Simulation summary

DFT (r2SCAN) gives Ba₂BiNbO₆ (barium bismuth niobium oxide) (Amm2) a volume of 16.9 Å³ per atom.
In experiments on LaTe (Fm-3m), the volume is 32.91 Å³/atom (diffraction). DFT-PBE gives rocksalt LaTe a volume of 34.1 Å³ per atom.
DFT-PBE gives Ru₅GeSi₂ (P2/m) a volume of 13.4 Å³ per atom.
PET-MAD-S 1.6 (machine-learned potential) predicts that ordered Sn₀.₁₂₅Si₀.₃₇₅Ge₀.₅ (P4̄m2) has a volume of 23.1 Å³ per atom.
DFT-PBE predicts that Ti₄O₅ (titanium oxide) (I4/m) (at 3 GPa) has a volume of 10.1 Å³ per atom.
DFT-PBEsol gives TiGe (F-43m) a volume of 24.0 Å³ per atom.
In the lab, Ga2O3 (C2/m) shows a volume of 10.44 Å³/atom (273 K, diffraction). PET-OMAD-S (machine-learned potential) gives Ga₂O₃ (gallium oxide) (C2/c) a volume of 13.0 Å³ per atom.
BLYP predicts that MgZnGe₂O₆ (R3) has a volume of 10.7 Å³ per atom.
RPBE+D3 gives MgCu4Sn (F-43m) a volume of 14.5 Å³ per atom.
DFT-PBEsol gives La₃BiAl₂O₉ (lanthanum bismuth aluminum oxide) (P4/mmm) a volume of 12.8 Å³ per atom.
rigid-ion Morse (force field) gives SnSi2O6 (C2) (+0.5% uniaxial strain along [100]) a volume of 14.9 Å³ per atom.
rVV10 gives ordered W₀.₅Mo₀.₅O₃ (P2₁/m) a volume of 12.9 Å³ per atom.